Computed values

PBEsol predicts that Bi3GaIn2 (Imm2) has a density of 7.167 g/cm³, a mean distance to the nearest neighbour of 2.798 Å, a lattice constant a of 4.654 Å, a lattice constant b of 13.97 Å, a lattice constant c of 6.600 Å and a mean distance from the Bi site to its 4 nearest neighbours of 2.855 Å.
GFN1-xTB (tight binding) predicts that Co3Ni2Si10 (R-3m) (-3% biaxial strain in the (11-20) plane) has a volume of 13.7 Å³/atom.
r2SCAN gives a 2D slab of CdF2 (uniaxial strain of +3.2% parallel to the shortest primitive vector) (remark: doubtful) a hole mass (harmonic mean over directions) of 2.159 m_e.
SCAN predicts that B2 AlCo has a density of states within about 0.2 eV of the Fermi level of 0.412 states/eV per atom and a mean Fermi velocity of 3.022 10⁵ m/s.
PBE gives Ge3Hf3N8 (P-6) a mean electron mass of 0.33 m_e.
PBEsol gives O4SnZn3 (P3m1) a density of 5.995 g/cm³, a mean distance to the nearest neighbour of 2.026 Å, a lattice constant a of 3.257 Å, a lattice constant c of 22.85 Å and a mean distance from the Sn site to its 4 nearest neighbours of 2.296 Å.
PET-OMAD-S (machine-learned potential) predicts that In (I-43d) (-1% (001) biaxial strain) has a volume of 25.5 Å³/atom. In experiments on unstrained In (I4/mmm), the volume is 26.02 Å³/atom (diffraction).
WC gives FeMnNi2 (P4/mmm) a net moment of 1.46 μB/atom.
PBE+D3(BJ) gives ordered HfS1.5Se0.5 (P3m1) (under an applied pressure of 4 GPa) a volume of 20.5 Å³/atom.
LDA predicts that InN4Sc2Y (I4/mmm) has a volume of 12.1 Å³/atom.
PBE predicts that GaN has a volume of 11.8 Å³/atom. In experiments on GaN (P63mc), the volume is 11.52 Å³/atom (diffraction).
r2SCAN predicts that NiRu (R-3m) (+3.6% (0001) biaxial strain) has a volume of 12.9 Å³/atom.
SevenNet-0 (machine-learned potential) gives FeIrMn2 (Fm-3m) a bulk modulus of 196 GPa.
HSE06 predicts that BiSbTe3 (R3m) has a calculated smallest direct gap of 0.572 eV.
HSE06@PBE predicts that ordered Hf0.5Zr0.5SiO4 (C222) has a calculated smallest direct gap of 5.478 eV.
PBE gives AgInOS (P3m1) a lattice constant a of 3.775 Å, a lattice constant c of 6.543 Å, a density of 5.569 g/cm³, a mean distance to the nearest neighbour of 2.336 Å, a shortest distance from O to its first shell of neighbours of 2.236 Å and a longest distance from O to its first shell of neighbours of 2.451 Å.
r2SCAN gives Mn3PtN (P-4m2) a volume of 12.5 Å³/atom. In the lab, Mn3PtN (Pm-3m) shows a volume of 12.53 Å³/atom (diffraction).
LDA gives As2Na2Ni (Cmcm) a density of states within about 0.2 eV of the Fermi level of 0.291 states/eV per atom.
PBE predicts that CoRu3Si8 (Pm-3m) has an energy of formation of -0.30 eV/atom.
LDA gives rocksalt CTa (Fm-3m) (ε = +3% along [001], all other strain components zero) a density of states within about 0.2 eV of the Fermi level of 0.328 states/eV per atom and a mean Fermi velocity of 9.227 10⁵ m/s.
SevenNet-0 (machine-learned potential) predicts that C3N3Nb4Zr2 (P3m1) (+1.2% (10-10) biaxial strain) has an energy relative to the unstrained cell of 4.060 meV/atom and a mean in-plane stress, positive in tension of 4.617 GPa.
LDA gives 2H-S2Sn (P-3m1) (+1% biaxial strain in (0001), no Poisson relaxation) a calculated band gap of 0.99 eV. Experiment gives unstrained S2Sn (hexagonal, P-3m1) a band gap of 2.3 eV.
SevenNet-l3i5 (machine-learned potential) gives N2TiW (P-6m2) (+2% biaxial strain in (0001), no Poisson relaxation) (remark: doubtful: it relaxed to a cell whose proportions differ from the given one's by over 8%) an energy relative to the unstrained cell of 15.46 meV/atom and a mean in-plane stress, positive in tension of 12.46 GPa.
revPBE gives a sheet of WVS2Se2 (on the lattice of WMoS2Se2) a density of states within about 0.2 eV of the Fermi level of 0.412 states/eV per atom, a spin polarisation near the Fermi level of 5.07 % and a largest spin moment on one atom of 0.372 μB.
PBE predicts that MnSe (P6_3/mmc) (under uniaxial strain of +1% in the [0001] direction) (remark: without LO-TO splitting) has a top optical phonon of 191 cm-1.
PET-OMat-S (machine-learned potential) predicts that IrPt3Si4 (Cm) (under uniaxial strain of -0.5% in the [001] direction) has a volume of 15.0 Å³/atom.
r2SCAN gives MgMnO4Pt (Imma) (moments aligned ferromagnetically) (remark: doubtful: it includes the strain energy of another functional's geometry) an energy of formation of -1.69 eV/atom.
PET-OMat-S (machine-learned potential) gives GdGe2Hf2 (I4/mmm) a volume of 21.8 Å³/atom.
PW91 predicts that a 2D slab of ordered W0.75Mo0.25Se2 has an ionization energy of 5.23 eV.
PBE predicts that CdPt2Sr2 (Immm) (+2.25% shear, axes [100] and [010]) has a density of states within about 0.2 eV of the Fermi level of 0.441 states/eV per atom.
PBE predicts that β-tin Ge (I4_1/amd) has a lowest optical phonon at the zone centre (negative if imaginary) of 69.15 cm⁻¹.
PBE+U predicts that perovskite F3MnRb has a largest spin moment on one atom of 4.560 μB.